r²SCAN gives Sn2AgPd (P-3m1) a cell volume per atom of 21.6 Å³/atom.
r2SCAN+rVV10 gives Hf2CsP3 (P-3m1) a cell volume per atom of 23.2 Å³/atom.
r²SCAN gives WBe4O7 (P6_3mc) a cell volume per atom of 9.1 Å³/atom.
r2SCAN+D4 gives Al3GaSb4 (I-42m) a cell volume per atom of 29.0 Å³/atom.
r²SCAN gives SnCdSrS4 (I-4) a cell volume per atom of 26.4 Å³/atom.
r2SCAN+rVV10 predicts that NbSe2Br2 (C2/m) has a cell volume per atom of 25.7 Å³/atom. Measurements on it find a volume of 25.58 Å³/atom (293 K, diffraction).
r2SCAN+rVV10 predicts that ZrSe2 (zirconium diselenide) (Fd-3m) has a cell volume per atom of 26.0 Å³/atom.
r2SCAN+rVV10 predicts that SnRb2Cl4 (Fmm2) has a cell volume per atom of 35.1 Å³/atom.
GGA-PBE gives B2 RuZr a cell volume per atom of 17.5 Å³/atom. As measured, it has a volume of 17.21 Å³/atom (diffraction).
HSE06+D3 gives InScP2S6 (P-3) a cell volume per atom of 22.6 Å³/atom.
r²SCAN predicts that ZnSeO3 (zinc selenite) (Pnma) has a cell volume per atom of 11.5 Å³/atom. Measurements on ZnSeO3 (Pbca) find a volume of 13.40 Å³/atom (diffraction).
r²SCAN predicts that Pb2Pt2Ac (P4/nmm) has a cell volume per atom of 25.3 Å³/atom.
r2SCAN+rVV10 predicts that NbO2Br (niobium dioxide bromide) (Pmn2_1) has a cell volume per atom of 20.6 Å³/atom.
rev-vdW-DF2 predicts that Pb2ZrTiO6 (PZT 50/50) (I4mm) has a cell volume per atom of 13.6 Å³/atom.
r²SCAN gives BeMn3Zr3As2 (P-62m) a cell volume per atom of 16.1 Å³/atom.
r2SCAN+rVV10 gives Ra2TeSe (R-3m) a cell volume per atom of 43.1 Å³/atom.
r2SCAN+rVV10 gives PtBaLi (P4/nmm) a cell volume per atom of 24.1 Å³/atom.
r²SCAN predicts that ZrThO4 (R-3m) has a cell volume per atom of 12.8 Å³/atom.
r²SCAN gives defect chalcopyrite zinc aluminum selenide a cell volume per atom of 24.2 Å³/atom. Measurements on it find a volume of 23.58 Å³/atom (diffraction).
GGA-PBE predicts that Ir2Ca2Ge (Immm) has a cell volume per atom of 20.8 Å³/atom.
r²SCAN gives Ga5CoHf (I4/mmm) a cell volume per atom of 15.8 Å³/atom.
r²SCAN gives Ca3Si4 (Imma) a cell volume per atom of 22.2 Å³/atom.
GGA-PBE gives Cr2ThGe2C (P4/mmm) a cell volume per atom of 15.0 Å³/atom.
r²SCAN gives ThS (Fm-3m) a cell volume per atom of 23.4 Å³/atom. As measured, it has a volume of 22.93 Å³/atom (diffraction).
r2SCAN+rVV10 gives BiYbLaTe (F-43m) a cell volume per atom of 33.3 Å³/atom.
r²SCAN gives Be2IrBa (R-3m) a cell volume per atom of 19.3 Å³/atom.
r2SCAN+rVV10 gives Ag6TlTe4 (I4/mmm) a cell volume per atom of 25.7 Å³/atom.
r2SCAN+rVV10 predicts that Zn5Rb2O6 (P-4m2) has a cell volume per atom of 14.3 Å³/atom.
r²SCAN predicts that CuYGe (P6_3/mmc) has a cell volume per atom of 19.1 Å³/atom.
r²SCAN predicts that ThNiSi3 (I4mm) has a cell volume per atom of 16.4 Å³/atom.
r²SCAN predicts that ZrVGe (I4/mmm) has a cell volume per atom of 17.1 Å³/atom.
r²SCAN predicts that BaSn(PO4)2 (C2/m) has a cell volume per atom of 14.2 Å³/atom. Experimentally, it has a volume of 14.13 Å³/atom (293 K, diffraction).